First-principles data

According to PET-MAD-S 1.6 (machine-learned potential), trigonal Al$_2$PAs (P3m1) ((0001) biaxial strain, ε = +3.6%) has a volume per atom of 23 Å^3/atom. At the PET-OMat-S (machine-learned potential) level, tetragonal HfCo$_2$Si$_2$ (I4/mmm) ((001) biaxial strain, ε = +2.4%) shows a volume per atom of 14 Å^3/atom. At the LDA level, monoclinic Zn$_4$S$_3$Se (Pm) (under uniaxial strain of -0.75% in the [001] direction) shows a volume per atom of 19 Å^3/atom. At the r²SCAN level, tetragonal Al$_5$CuNbTi (P4/mmm) ((001) biaxial strain, ε = +1%) shows a volume per atom of 16 Å^3/atom. According to PBE+D3(BJ), AlB5N6 (P-6m2) (at 0.5 GPa) has a volume per atom of 10 Å^3/atom. According to MEAM (force field), orthorhombic FeCo (Cmmm) (under uniaxial strain of +1.5% in the [001] direction) has a volume per atom of 11 Å^3/atom. As measured, unstrained FeCo (Pm-3m) has a volume of 11.66 Å³/atom (diffraction). At the PET-OMat-S (machine-learned potential) level, tetragonal Zr$_4$CAs$_4$ (I4/mmm) ((001) biaxial strain, ε = -2.4%) shows a volume per atom of 26 Å^3/atom. According to PET-OMat-S (machine-learned potential), Mo4AlS8 (F-43m) has a volume per atom of 18 Å^3/atom. Experiment gives it a volume of 17.65 Å³/atom (diffraction). At the PBEsol level, In (Pm-3m) shows a volume per atom of 27 Å^3/atom. Experiment gives In (I4/mmm) a volume of 26.14 Å³/atom (diffraction). According to PBEsol, tetragonal cuprous chloride (I4$_1$/amd) (under uniaxial strain of +2.4% in the [100] direction) has a volume per atom of 20 Å^3/atom. When unstrained CuCl (P63mc) is measured, the volume is 21.25 Å³/atom (diffraction). According to PBE, cubic manganese(II) telluride (Fm$\bar{3}$m) has a volume per atom of 24 Å^3/atom. Experimentally, MnTe (P63/mmc) has a volume of 25.20 Å³/atom (diffraction). At the PBEsol level, wurtzite SiGe (under uniaxial strain of -2.4% in the [11$\bar{2}$0] direction) shows a volume per atom of 21 Å^3/atom. At the LDA level, indium(III) arsenide shows a volume per atom of 28 Å^3/atom. When it is measured, the volume is 27.79 Å³/atom (diffraction). At the MACE-MPA-0 (machine-learned potential) level, tetragonal NiScRbN$_2$ (P$\bar{4}$m2) shows a volume per atom of 19 Å^3/atom. According to PBEsol, monoclinic Sn$_2$Co$_3$PtSi$_2$ (Pm) has a volume per atom of 15 Å^3/atom. At the PBEsol level, tetragonal Hf$_2$ZrCa$_3$O$_9$ (P4/mmm) shows a volume per atom of 14 Å^3/atom. According to MACE-MPA-0 (machine-learned potential), orthorhombic GeTiO$_4$ (Pmn2$_1$) has a volume per atom of 10 Å^3/atom. At the PBE level, LiNbO3-type manganese(II) titanate shows a volume per atom of 11 Å^3/atom. In the lab, MnTiO3 (R-3) shows a volume of 10.89 Å³/atom (diffraction). According to PBEsol, W2ZrC3 (P-3m1) has a volume per atom of 11 Å^3/atom. At the PBEsol level, orthorhombic Hf$_2$SrBaO$_6$ (Amm2) shows a volume per atom of 14 Å^3/atom. According to PET-MAD-S 1.6 (machine-learned potential), orthorhombic NiTi$_3$Si$_4$ (Pmc2$_1$) ((001) biaxial strain, ε = -0.5%) has a volume per atom of 14 Å^3/atom. At the r²SCAN level, Nb4VN5 (I4/mmm) (remark: doubtful) shows a volume per atom of 10 Å^3/atom. At the PBE level, orthorhombic NiPdSi$_2$ (Pmc2$_1$) shows a volume per atom of 14 Å^3/atom. At the PBE level, orthorhombic ZnMn$_2$PrP$_3$ (Cmcm) shows a volume per atom of 20 Å^3/atom. At the revPBE level, GaAlAsSb (R3m) shows a volume per atom of 28 Å^3/atom. At the MACE-MPA-0 (machine-learned potential) level, monoclinic calcium zirconium oxide (Cm) ((010) biaxial strain, ε = -0.8%) shows a volume per atom of 13 Å^3/atom. In the lab, unstrained CaZrO3 (Pm-3m) shows a volume of 12.99 Å³/atom (diffraction). At the Tersoff (force field) level, 3C-carborundum ((001) biaxial strain, ε = +0.5%) shows a volume per atom of 10 Å^3/atom. When unstrained SiC (F-43m) is measured, the volume is 10.35 Å³/atom (diffraction). According to PBE, C49 titanium disilicide (Cmcm) (under uniaxial strain of -1% in the [010] direction) has a volume per atom of 14 Å^3/atom. Experimentally, unstrained TiSi2 (Fddd) has a volume of 14.14 Å³/atom (diffraction). According to LDA, monoclinic GeSiO$_4$ (C2) has a volume per atom of 14 Å^3/atom. At the PBEsol level, orthorhombic WTaN$_2$ (Amm2) shows a volume per atom of 10 Å^3/atom. At the PET-OMat-S (machine-learned potential) level, tetragonal Al$_2$GaTiSb$_4$ (P$\bar{4}$m2) shows a volume per atom of 31 Å^3/atom. At the PBEsol level, orthorhombic Ni$_3$CoHf$_2$Si$_4$ (C222) (under uniaxial strain of -2% in the [100] direction) shows a volume per atom of 13 Å^3/atom.